DFT results

Q: What does r²SCAN give for Na2Ca(O2)2 [Fddd]?
A: The depth of the hole polaron level is 3.09 eV and the energy gain upon hole self-trapping is 1.41 eV.

Task: estimate the r²SCAN result for YHfBe2Si2 [P-3m1].
Answer: heat of formation -0.69 eV per atom

Task: estimate the r²SCAN result for LiSiBO4 [I-4].
Answer: net spin moment 0.00 μ_B/atom

Experiment gives BiSbO4 (C2/c) a volume of 12.86 Å³/atom (293 K, diffraction).
Task: estimate the r²SCAN result for kyawthuite (BiSbO4) [C2/c].
Answer: cell volume per atom 13.2 Å³/atom

Task: estimate the r2SCAN+rVV10 result for inverse spinel MgIn2S4 [Imma].
Answer: net spin moment 0.00 μ_B/atom

Task: estimate the r²SCAN result for Zr9Ta3Pd32Al14 [R3m].
Answer: heat of formation -0.79 eV per atom

Task: estimate the r²SCAN result for the (201) face of LaNiGa [Pnma] (no spin).
Answer: surface energy σ 1.11 J/m²

Q: What does r2SCANh give for a neutral missing germanium atom in Ca15Ge8SiO32 [P1] (Ge-rich)?
A: The defect formation enthalpy ΔHf is 0.04 eV.